With r²SCAN+U, we obtain for BeCr<sub>2</sub>O<sub>6</sub>Ti (R3) an atomic volume of 9.5 A^3/atom.
Calculations on HgNa<sub>2</sub>S<sub>4</sub>Si (I-4) with r2SCAN yield an ε<sub>elec</sub> from r2SCAN of 4.46.
With r²SCAN+rVV10, we obtain for (C<sub>3</sub>H<sub>7</sub>ON)(CH<sub>4</sub>ON<sub>2</sub>)<sub>3</sub> (P-1) a density ρ of 1.32 g/cc, an energy relative to competing phases of 56 meV atom⁻¹ and a cohesive energy of 4.25 eV/atom.
With PBE, we obtain for F<sub>2</sub>OPb<sub>2</sub> (P4<sub>2</sub>/nmc) an atomic volume of 20.7 A^3/atom. Experiment gives it a volume of 19.02 Å³/atom (diffraction).
With r²SCAN+rVV10, we obtain for Cs<sub>2</sub>O<sub>3</sub>Th (Cmc2<sub>1</sub>) a total magnetic moment per atom of 0.00 μB per atom.
With r2SCAN, we obtain for Ti6PdAg2 (I4/mmm) a formation energy of -0.18 eV/atom.
Calculations on LuBeSi (P63/mmc) with r2SCAN yield a total magnetic moment per atom of 0.00 μB per atom.
With the Hubbard-I limit (on PBEsol, with multiplets scaled to measurement), we obtain for La<sub>2</sub>Sb<sub>4</sub>Yb (P-4m2) a f-ion valence in the Hubbard-I approximation of 2.